Simulation summary

| formula | space group | case | theory | mean atomic volume [Å³/atom] | observed |
|---|---|---|---|---|---|
| SrMo₂O₇ | No. 49 | - | r2SCAN meta-GGA | 19.1 | - |
| Na₂(OH)I | No. 15 | - | DFT (PBE) | 25.3 | - |
| AlVO₄ | No. 181 | no spin | r2SCAN meta-GGA | 17.0 | - |
| VMoO₅ | No. 85 | - | HSE06+D3 | 13.0 | volume 13.30 Å³/atom (diffraction) |
| Mn3Ir8Al5 | Pm-3m | - | r2SCAN meta-GGA | 13.7 | - |
| CsAsF₆ | No. 148 | - | HSE06 hybrid DFT | 18.6 | - |
| HfGa3 | Pm-3m | no spin | DFT (PBE) | 17.4 | HfGa3 (I4/mmm): volume 17.01 Å³/atom (diffraction) |
| Ta₂TcN₂ | No. 139 | - | r2SCAN meta-GGA | 11.4 | - |
| HfCoH₆ | No. 15 | - | r2SCAN meta-GGA | 6.5 | - |
| LuMgV₂O₆ | No. 1 | - | HSE06 hybrid DFT | 10.6 | - |
| In₄GaP₅ | No. 82 | - | r2SCAN meta-GGA | 24.6 | - |
| BaSm₂PtO₅ | No. 127 | - | r2SCAN meta-GGA | 14.7 | volume 14.64 Å³/atom (diffraction) |
| Rb₂NaScBr₆ | No. 225 | - | r2SCAN+rVV10 | 32.2 | - |
| V3Co2Ru4Be3 | P-3m1 | - | r2SCAN meta-GGA | 11.5 | - |
| CsMo3O8 | P-3m1 | - | r2SCAN+U | 19.8 | - |
| Li₄ZnO₃ | No. 8 | - | r2SCANh | 9.1 | - |